Computed values

Crystal & Space group & experiment & Functional & Result \\
\hline
CaLiN & Pnma & - & HSE06 & calculated Eg^dir 2.40 eV \\
NaBeSb & P63/mmc & - & r2SCAN & calculated Eg^dir 1.94 eV \\
CdBiAsBr2 & P3m1 & - & HSE06 & calculated Eg^dir 1.19 eV \\
K2Zn(SeO3)2 & R-3m & - & HSE06 & calculated Eg^dir 5.99 eV \\
beta-Lu2Si2O7 & - & optical gap 7.15 eV (10 K, exciton peak in synchrotron VUV luminescence excitation), density 6.02 g/cm³ (type C (monoclinic), powder, 293 K, pycnometer) & HSE06 & calculated Eg^dir 6.51 eV; density ρ 6.20 g/cm3; E_hull (compound itself excluded from the hull) -19 meV atom⁻¹ \\
CsNiTlAs2 & Cmcm & - & HSE06 & calculated Eg^dir 1.16 eV \\
NaAsTe2 & R-3m & - & HSE06 & calculated Eg^dir 1.54 eV \\
Nb2O7Te & P212121 & - & HSE06 & calculated Eg^dir 4.07 eV; calculated electronic band gap Eg with SOC included 3.83 eV \\
NbHg2Cl7 & Cc & - & HSE06 & calculated Eg^dir 2.70 eV \\
NaLaGeSe4 & I222 & - & HSE06 & calculated Eg^dir 1.58 eV \\
AuSbBr4 & C2 & - & HSE06 & calculated Eg^dir 2.94 eV \\
LaAgOTe & P4/nmm & - & HSE06 & calculated Eg^dir 2.40 eV \\
cubic HfPbO3 & Pm-3m & HfPbO3 (perovskite, Pbam): band gap 3.4 eV (optical measurement) & HSE06 & calculated Eg^dir 3.51 eV \\
BaRb2O2 & P-3m1 & - & HSE06 & calculated Eg^dir 1.59 eV; density ρ 4.11 g/cm3 \\
BeLi2F4 & Fddd & - & HSE06 & calculated Eg^dir 10.65 eV \\
Pb2PF9 & P321 & - & HSE06 & calculated Eg^dir 6.94 eV \\
I-WCu2Se4 & - & - & HSE06 & calculated Eg^dir 2.12 eV \\
SnTiBa2O6 & Fm-3m & - & HSE06 & calculated Eg^dir 4.63 eV \\
GaBiO3 & R3c & - & HSE06 & calculated Eg^dir 4.57 eV; density ρ 8.90 g/cm3; E_hull (compound itself excluded from the hull) 74 meV atom⁻¹ \\
Cs2S & Fm-3m & - & HSE06 & calculated Eg^dir 3.47 eV \\
Li2BeSiO4 & Pc & - & HSE06 & calculated Eg^dir 8.32 eV \\
Mg2SrAs2 & P-3m1 & - & HSE06 & calculated Eg^dir 2.38 eV \\
double perovskite WCdSr2O6 & P21/c & - & HSE06 & calculated Eg^dir 4.75 eV \\
Ta3Ca2LiO10 & I-4m2 & - & HSE06 & calculated Eg^dir 4.19 eV; density ρ 6.24 g/cm3; E_hull (compound itself excluded from the hull) 77 meV atom⁻¹ \\